Simulation summary

| Formula | Symmetry | System | experimental value | Theory | Remark | Result |
|---|---|---|---|---|---|---|
| Ba4Sb3 | I-43d | - | - | DFT-r2SCAN | doubtful | density of states within about 0.4 eV of the Fermi level 0.643 states/eV per atom |
| FeIn2S4 | Fd-3m | +1.2% [001] uniaxial strain | - | DFT-PBEsol | - | density of states within about 0.4 eV of the Fermi level 0.379 states/eV per atom; spin polarisation near the Fermi level -91.43 %; largest spin moment on one atom 3.061 μB; energy relative to the unstrained cell 0.645 meV/atom; uniaxial stress, positive in tension 0.829 GPa |
| HfVNb2Si8 | Imm2 | - | - | DFT-r2SCAN | - | density of states within about 0.4 eV of the Fermi level 0.407 states/eV per atom |
| Ti10CuSn6 | P-31m | - | - | DFT-PBEsol | - | density of states within about 0.4 eV of the Fermi level 0.973 states/eV per atom |
| InSb | Cmcm | - | InSb (F-43m): shear modulus 22.1 GPa (isotropic average of measured elastic constants), Poisson's ratio 0.298 (isotropic average of measured elastic constants), longitudinal speed of sound 3.59 km/s (293 K); InSb (zincblende, F-43m): Young's modulus 61.9 GPa (isotropic polycrystal average) | DFT-PBE | - | density of states within about 0.4 eV of the Fermi level 0.409 states/eV per atom; shear modulus (Hill average) 17.86 GPa; Young's modulus (Hill average) 45.90 GPa; energy relative to the wurtzite structure 105.9 meV/atom; Poisson's ratio (Hill average) 0.285; longitudinal speed of sound in a polycrystal 2.979 km/s |
| Nb2CN | P4/mmm | - | - | DFT-r2SCAN | - | density of states within about 0.4 eV of the Fermi level 0.411 states/eV per atom |
| ordered Zr0.5Ti0.5H | Pm | +1.5% (001) biaxial strain | - | MS2 | - | density of states within about 0.4 eV of the Fermi level 0.578 states/eV per atom |
| NbWTi2O8 | Immm | +3% [100] uniaxial strain | - | vdW-DF-cx | - | density of states within about 0.4 eV of the Fermi level 0.580 states/eV per atom; energy relative to the unstrained cell 8.210 meV/atom; uniaxial stress, positive in tension 7.509 GPa |